Simulation summary

tetragonal SrCaTi2O6 in #107 by GGA-PBEsol -> calculated band gap E_g 2.01 eV
tetragonal Zr2Ga in #140 by LAK -> average volume per atom 21.3 Å³/atom [experiment: volume = 20.39 Å³/atom (diffraction)]